Computed values

[GGA-PBEsol] orthorhombic barium titanate, uniaxial strain ε = +1% along [010]: length of lattice vector a = 3.946 angstrom, b lattice parameter = 5.741 angstrom, c = 5.715 angstrom, theoretical density = 5.982 g cm⁻³, average nearest-neighbor distance = 2.065 angstrom, shortest Ti–X distance (X in the first shell) = 1.862 angstrom; vs experiment: BaTiO3 (Amm2): a = 3.981, b = 5.671, c = 5.69 Å (diffraction, on the paper's own axes); unstrained BaTiO3 (P4mm): density 5800 kg/m³ (literature input to plate model)
[DFT-LDA] B2 ruthenium monosilicide: K_0 = 288 GPa